Computed values

We ran DFT (LDA) on NaYGe2O6 (space group P4/mmm) (at 16 GPa) and found that its computed smallest direct gap is 2.845 eV.
When MoSeTe (space group No. 187) is calculated with DFT (LDA) (remark: doubtful), the electron effective mass is 0.66 m₀.
When GaSBr (space group No. 59) (-2.4% uniaxial strain parallel to [010]) is calculated with PBE+D3(BJ), the mean atomic volume is 22.9 A^3/atom.
We ran DFT-PBE on AuCdSn2 (space group P-6m2) (-1.2% uniaxial strain along [11-20]) and found that its c-axis length is 11.55 Å, its crystallographic density Dx is 8.804 g/cc, its mean NN distance is 2.894 Å, its minimum first-shell distance around Sn is 2.871 Å, its longest Sn–X distance (X = first-shell neighbor) is 3.120 Å and its average Poisson strain is 0.490 %.
When La2LuAlO6 (space group P4/mmm) is calculated with DFT-r2SCAN (remark: doubtful), the hole effective mass (harmonic mean over directions) is 0.882 m₀.
We ran DFT-PBE on wurtzite indium antimonide (space group No. 186) (remark: without LO-TO splitting) and found that its maximum zone-center phonon frequency (no LO-TO splitting) is 165 1/cm. Experimentally, InSb (F-43m) has a highest zone-centre phonon of 184.8 cm⁻¹.
We ran DFT-PBEsol on K2TaBiO6 (space group P4/mmm) and found that its mean atomic volume is 13.6 A^3/atom.
When BaAlGeH (space group P3m1) is calculated with PBE0@PBE, the computed smallest direct gap is 2.192 eV.
We ran r²SCAN+D3(BJ) on HfPtSe₄ (space group No. 12) (-0.8% (100) biaxial strain) and found that its unit cell dimension a is 13.53 Å, its lattice parameter b is 3.690 Å, its c-axis length is 6.152 Å, its crystallographic density Dx is 8.140 g/cc, its mean NN distance is 2.561 Å and its minimum first-shell distance around Pt is 2.536 Å.
When CdHgSTe (space group No. 156) (-2% (0001) biaxial strain) is calculated with PET-OMat-S (machine-learned potential), the lowest q = 0 optical phonon frequency ν_opt (minus sign if imaginary) is 19.09 1/cm.
When Mg₃Zn₅Te₈ (space group No. 6) is calculated with MACE-MPA-0 (machine-learned potential), the Voigt–Reuss–Hill shear modulus is 17.38 GPa, the modulus of elasticity (Hill average) is 45.81 GPa, the Poisson's ratio (Voigt–Reuss–Hill average) is 0.318, the longitudinal sound velocity vl (polycrystalline) is 3.739 km/s, the transverse acoustic velocity vT in polycrystalline form is 1.933 km/s and the Debye temperature from elastic constants is 203.6 K.
When In₃GaSb₄ (space group No. 156) is calculated with PET-OMAD-S (machine-learned potential), the Voigt–Reuss–Hill shear modulus is 20.07 GPa, the modulus of elasticity (Hill average) is 52.01 GPa, the elastic constant C11 is 69.72 GPa, the elastic constant C12 is 31.74 GPa, the elastic constant C13 is 23.36 GPa and the elastic constant C33 is 85.00 GPa.
We ran SevenNet-0 (machine-learned potential) on Sc₂InGaO₆ (space group No. 187) and found that its elastic constant C44 is 72.26 GPa, its Poisson's ratio (Voigt–Reuss–Hill average) is 0.334, its longitudinal sound velocity vl (polycrystalline) is 7.015 km/s, its transverse acoustic velocity vT in polycrystalline form is 3.502 km/s and its Debye temperature from elastic constants is 505.4 K.
We ran DFT-PBE on rock-salt germanium monosulfide (space group No. 225) and found that its mean atomic volume is 19.9 A^3/atom. In the lab, GeS (Pnma) shows a volume of 20.54 Å³/atom (diffraction).
We ran DFT-PBE on AgCuS (space group Cmcm) (+1.5% biaxial strain in the (001) plane) and found that its longest Cu–X distance (X = first-shell neighbor) is 2.352 Å and its out-of-plane strain normal to (001) is -1.304 %.
We ran DFT-r2SCAN on Bi₂RuFeO₆ (space group No. 146) and found that its magnetic moment is 0.49 μ_B/atom.